Computed values

PET-OMat-S (machine-learned potential) run on Sb3ScTe6 [R3m] (remark: doubtful: it includes the strain energy of another functional's geometry) finished: ΔEf = -0.4 eV/atom
DFT-PBEsol run on C2NbSi [P3m1], 38% unlike-species pairs, P3m1 ordering finished: D(E) averaged from about 0.4 eV below to about 0.4 eV above EF = 0.399 states/eV per atom, energy difference ΔE with respect to the P3m1 arrangement having 25% dissimilar-atom pairs = 66.46 meV/atom
vdW-DF-C09 run on Fe5La [P6/mmm] finished: calculated band gap Eg = 0.0 eV
DFT-PBE run on CoFe4Pt3 [I4/mmm], biaxially strained by +1.2% in the (001) plane (remark: doubtful) finished: strain energy per atom = 2.777 meV/atom
PET-OMat-S (machine-learned potential) run on Ga2Ge2MgNa [P3m1] (remark: without LO-TO splitting) finished: highest-frequency Γ mode without LO–TO splitting = 192 cm-1
HSE06@PBE run on WMoS2Se2 [P3m1], +3% biaxial strain in the (0001) plane finished: calculated direct band gap = 1.776 eV; vs experimental value: WMoS2Se2 (alloy, P63/mmc): optical gap 1.74 eV (nanostructure, UV-Vis absorbance)
GW (G₀W₀@LDA) run on tetragonal BaTiO3 [P4mm] finished: calculated direct band gap = 3.813 eV; vs experimental value: smallest direct gap 3.13 eV (tetragonal, single crystal, 298 K, from k^2 extrapolation, optical absorption edge)
DFT-r2SCAN run on C2Hf3Mo3N4 [P-3m1], P = 10 GPa finished: calculated band gap Eg = 0.0 eV